Calculated properties

Within PBE+D3(BJ), trigonal V2Sn3S8Se2 (No. 156) (under biaxial strain of -1.5% in the (0001) plane) is found to have a lattice constant a of 3.504 Å, a lattice constant c of 28.83 Å, a density of 4.726 g/cm³, a mean distance to the nearest neighbour of 2.505 Å, a shortest distance from Sn to its first shell of neighbours of 2.536 Å and a longest distance from Sn to its first shell of neighbours of 2.657 Å.
tetragonal Pb2FeNbO6 (No. 123) was studied in DFT (PBEsol), where its lattice constant a equals 3.952 Å, its lattice constant c equals 7.920 Å, its density equals 8.851 g/cm³, its mean distance to the nearest neighbour equals 2.105 Å, its shortest distance from O to its first shell of neighbours equals 1.974 Å and its longest distance from O to its first shell of neighbours equals 1.986 Å. Experimentally, PbNb0.5Fe0.5O3 (alloy, rhombohedral perovskite, R3m) has a density of 8.47 g/cm³ (ceramic, 298 K, X-ray density, X-ray diffraction).
naquite (iron monosilicide) (at a pressure of 8 GPa) was studied in DFT (PBE), where its lattice constant a equals 4.398 Å, its density equals 6.552 g/cm³, its mean distance to the nearest neighbour equals 2.258 Å, its shortest distance from Fe to its first shell of neighbours equals 2.258 Å, its longest distance from Fe to its first shell of neighbours equals 2.698 Å and its change in volume equals -3.306 %. As measured, FeSi (P213) at ambient pressure has a density of 6.1 g/cm³. As measured, FeSi (cubic, P213) at ambient pressure has a = 4.489 Å.
HfTiNbN3 (P3m1) was studied in DFT (r2SCAN), where its lattice constant a equals 3.106 Å, its lattice constant c equals 7.626 Å, its density equals 9.415 g/cm³ and its mean distance to the nearest neighbour equals 2.175 Å.
trigonal HfZrS4 (No. 164) was studied in PBE+D3(BJ), where its lattice constant a equals 3.619 Å, its lattice constant c equals 11.46 Å, its density equals 5.084 g/cm³, its mean distance to the nearest neighbour equals 2.548 Å, its shortest distance from Hf to its first shell of neighbours equals 2.544 Å and its longest distance from Hf to its first shell of neighbours equals 2.544 Å.
Within DFT (PBEsol), alpha-lithium nitride (under biaxial strain of +0.5% in the (0001) plane) is found to have a lattice constant a of 3.627 Å, a lattice constant c of 3.847 Å, a density of 1.319 g/cm³, a mean distance to the nearest neighbour of 2.009 Å, a shortest distance from Li to its first shell of neighbours of 1.924 Å and a longest distance from Li to its first shell of neighbours of 2.094 Å. When unstrained Li3N (hexagonal, P6/mmm) is measured, a = 3.658, c = 3.882 Å and the density is 1.27 g/cm³ (298 K).
Within PBE+D3(BJ), Hg6Si2O7 (C2/m) (-1.6% uniaxial strain along [100]) is found to have a lattice constant a of 11.74 Å, a lattice constant b of 7.680 Å, a lattice constant c of 6.079 Å, a density of 8.829 g/cm³, a mean distance to the nearest neighbour of 1.851 Å and a shortest distance from Si to its first shell of neighbours of 1.623 Å. As measured, Hg6Si2O7 (C2/m) has a = 11.755, b = 7.678, c = 5.991 Å (single crystal, single-crystal X-ray diffraction, on the paper's own axes). As measured, unstrained Hg6Si2O7 (edgarbaileyite, C2/m) has a density of 9.13 g/cm³ (X-ray density).
Within DFT (PBEsol), rhombohedral KInS2 (No. 166) (under biaxial strain of +1.5% in the (0001) plane) is found to have a lattice constant a of 3.935 Å, a lattice constant c of 21.46 Å, a density of 3.773 g/cm³, a mean distance to the nearest neighbour of 2.789 Å, a shortest distance from S to its first shell of neighbours of 2.669 Å and a longest distance from S to its first shell of neighbours of 2.669 Å. Measurements on KInS2 (α-NaFeO2 type, R-3m) find a = 3.875, c = 21.794 Å (normal conditions, quenched high-pressure phase).
monoclinic Zr4PtZn (No. 12) was studied in DFT (PBEsol), where its lattice constant a equals 11.32 Å, its lattice constant b equals 3.313 Å, its lattice constant c equals 6.525 Å, its density equals 8.848 g/cm³, its mean distance to the nearest neighbour equals 2.866 Å and its β of the conventional cell equals 106.4 °.
trigonal V3MnFeGe3 (No. 162) was studied in DFT (PBE), where its lattice constant a equals 7.129 Å and its lattice constant c equals 4.887 Å.
orthorhombic InGa2PSb2 (No. 44) (+0.8% [100] uniaxial strain) was studied in DFT (PBEsol), where its lattice constant a equals 4.279 Å, its lattice constant b equals 4.280 Å, its lattice constant c equals 18.03 Å, its density equals 5.317 g/cm³, its mean distance to the nearest neighbour equals 2.565 Å and its shortest distance from In to its first shell of neighbours equals 2.576 Å.
rhombohedral copper indium telluride (CuInTe2) (No. 160) was studied in DFT (PBEsol), where its lattice constant a equals 4.347 Å, its lattice constant c equals 21.51 Å, its density equals 6.138 g/cm³, its mean distance to the nearest neighbour equals 2.615 Å, its shortest distance from Te to its first shell of neighbours equals 2.551 Å and its longest distance from Te to its first shell of neighbours equals 2.851 Å. As measured, CuInTe2 (chalcopyrite, I-42d) has a density of 6.1 g/cm³.
Within DFT (PBE), tetragonal lanthanum copper oxyselenide (LaCuOSe) (No. 129) (under biaxial strain of -1% in the (001) plane) is found to have a lattice constant a of 4.034 Å, a lattice constant c of 8.954 Å, a density of 6.779 g/cm³, a mean distance to the nearest neighbour of 2.449 Å, a shortest distance from Se to its first shell of neighbours of 2.523 Å and a longest distance from Se to its first shell of neighbours of 2.523 Å. When unstrained LaCuOSe (P4/nmm) is measured, a = 4.066, c = 8.812 Å.
Within DFT (r2SCAN), rhombohedral Zn3Al2S6 (No. 146) is found to have a lattice constant a of 6.555 Å, a lattice constant c of 18.34 Å, a density of 3.230 g/cm³ and a mean distance to the nearest neighbour of 2.262 Å.
cubic GaAl3N4 (No. 215) was studied in DFT (PBE), where its lattice constant a equals 4.437 Å, its density equals 3.929 g/cm³ and its mean distance to the nearest neighbour equals 1.914 Å.
Within DFT (r2SCAN), NbN (P63mc) is found to have a lattice constant a of 3.176 Å, a lattice constant c of 6.011 Å, a density of 6.762 g/cm³ and a mean distance to the nearest neighbour of 1.973 Å. As measured, NbN (phase not stated) has a density of 8.4 g/cm³ (298 K).
hexagonal Mn2SeTe (No. 187) (under biaxial strain of -2.4% in the (0001) plane) was studied in DFT (PBE), where its lattice constant a equals 3.827 Å, its lattice constant c equals 6.456 Å, its density equals 6.418 g/cm³, its mean distance to the nearest neighbour equals 2.702 Å, its shortest distance from Te to its first shell of neighbours equals 2.810 Å and its longest distance from Te to its first shell of neighbours equals 2.810 Å.
tetragonal MnFeNi6 (No. 123) (under biaxial strain of -1.6% in the (001) plane) was studied in DFT (LDA), where its lattice constant a equals 3.398 Å, its lattice constant c equals 14.08 Å, its density equals 9.458 g/cm³, its mean distance to the nearest neighbour equals 2.403 Å, its shortest distance from Fe to its first shell of neighbours equals 2.403 Å and its longest distance from Fe to its first shell of neighbours equals 2.446 Å.
Within DFT (PBEsol), trigonal IrCo2 (No. 164) (+1.2% [0001] uniaxial strain) (remark: not the ground state) is found to have a lattice constant a of 2.590 Å, a lattice constant c of 6.207 Å, a density of 14.28 g/cm³, a mean distance to the nearest neighbour of 2.484 Å, a shortest distance from Ir to its first shell of neighbours of 2.590 Å and a longest distance from Ir to its first shell of neighbours of 2.615 Å.
orthorhombic FePdB2 (No. 38) (under biaxial strain of +2.4% in the (001) plane) was studied in DFT (PBE), where its lattice constant a equals 3.132 Å, its lattice constant b equals 3.161 Å, its lattice constant c equals 7.670 Å, its density equals 8.043 g/cm³, its mean distance to the nearest neighbour equals 2.007 Å and its shortest distance from Fe to its first shell of neighbours equals 2.182 Å.
Within PBE+D3(BJ), Sb2Se3 (Pnma) (+3% uniaxial strain along [010]) is found to have a lattice constant a of 11.57 Å, a lattice constant b of 4.107 Å, a lattice constant c of 11.20 Å, a density of 5.997 g/cm³, a mean distance to the nearest neighbour of 2.697 Å and a shortest distance from Sb to its first shell of neighbours of 2.638 Å. In the lab, Sb2Se3 (Pnma) shows a = 11.68, b = 3.98, c = 11.58 Å (diffraction, on the paper's own axes). In the lab, unstrained Sb2Se3 (orthorhombic, Pnma) shows a density of 5.81 g/cm³.
Within DFT (r2SCAN), tetragonal PbHfO2S (No. 123) is found to have a lattice constant a of 4.100 Å, a lattice constant c of 5.144 Å, a density of 8.637 g/cm³ and a mean distance to the nearest neighbour of 2.324 Å.
rhombohedral magnesium germanium nitride (MgGeN2) (No. 160) (under biaxial strain of +1% in the (0001) plane) was studied in DFT (PBE), where its lattice constant a equals 3.267 Å, its lattice constant c equals 16.27 Å, its density equals 4.140 g/cm³, its mean distance to the nearest neighbour equals 1.902 Å, its shortest distance from Mg to its first shell of neighbours equals 2.020 Å and its longest distance from Mg to its first shell of neighbours equals 2.165 Å. As measured, unstrained MgGeN2 (Pna21) has a density of 4.41 g/cm³ (X-ray density, X-ray powder diffraction).
Within DFT (PBEsol), tetragonal La2NiZnSb4 (No. 115) (at a pressure of 2 GPa) is found to have a lattice constant a of 4.287 Å, a lattice constant c of 10.20 Å, a density of 7.877 g/cm³, a mean distance to the nearest neighbour of 2.878 Å, a shortest distance from Sb to its first shell of neighbours of 2.643 Å and a longest distance from Sb to its first shell of neighbours of 3.328 Å.
Within rev-vdW-DF2, hexagonal CrTaS4 (No. 187) (under biaxial strain of +1.5% in the (0001) plane) is found to have a lattice constant a of 3.240 Å, a lattice constant c of 11.99 Å, a density of 5.505 g/cm³, a mean distance to the nearest neighbour of 2.402 Å, a shortest distance from Cr to its first shell of neighbours of 2.346 Å and a longest distance from Cr to its first shell of neighbours of 2.346 Å.
Within DFT (PBEsol), tetragonal indium(III) antimonide (InSb) (No. 123) (at a pressure of 0.5 GPa) is found to have a lattice constant a of 3.050 Å, a lattice constant c of 5.978 Å, a density of 7.065 g/cm³, a mean distance to the nearest neighbour of 2.989 Å, a shortest distance from In to its first shell of neighbours of 2.989 Å and a longest distance from In to its first shell of neighbours of 3.050 Å. When InSb (cubic, F-43m) at ambient pressure is measured, the density is 5.74 g/cm³ (at the melting point).
orthorhombic TaWN2 (No. 25) (under biaxial strain of -1.5% in the (001) plane) was studied in DFT (r2SCAN), where its lattice constant a equals 2.838 Å, its lattice constant b equals 8.569 Å, its lattice constant c equals 5.060 Å, its density equals 15.90 g/cm³, its mean distance to the nearest neighbour equals 2.181 Å and its shortest distance from W to its first shell of neighbours equals 2.170 Å.
Within DFT (PBE), rhombohedral LuNi3Si7 (No. 167) is found to have a lattice constant a of 7.468 Å and a lattice constant c of 18.82 Å.
Within DFT (r2SCAN), monoclinic WMoGeSi3 (No. 8) is found to have a lattice constant a of 8.534 Å, a lattice constant b of 3.239 Å, a lattice constant c of 6.480 Å, a density of 8.749 g/cm³, a mean distance to the nearest neighbour of 2.597 Å and a β of the conventional cell of 112.2 °.
Within DFT (PBEsol), monoclinic MgZnO2 (No. 8) (under biaxial strain of -0.75% in the (001) plane) is found to have a lattice constant a of 11.62 Å, a lattice constant b of 3.246 Å, a lattice constant c of 5.641 Å, a density of 4.292 g/cm³, a mean distance to the nearest neighbour of 1.964 Å and a shortest distance from O to its first shell of neighbours of 1.958 Å.
Within DFT (r2SCAN), tetragonal Ti2CuAl (No. 123) (under biaxial strain of +0.5% in the (001) plane) is found to have a lattice constant a of 2.831 Å, a lattice constant c of 15.10 Å, a density of 5.112 g/cm³, a mean distance to the nearest neighbour of 2.732 Å, a shortest distance from Cu to its first shell of neighbours of 2.676 Å and a longest distance from Cu to its first shell of neighbours of 2.831 Å.
Within DFT (PBEsol), orthorhombic Cu2Al3 (No. 71) (+0.8% [100] uniaxial strain) is found to have a lattice constant a of 2.754 Å, a lattice constant b of 3.617 Å, a lattice constant c of 13.90 Å, a density of 4.991 g/cm³, a mean distance to the nearest neighbour of 2.631 Å and a shortest distance from Al to its first shell of neighbours of 2.623 Å.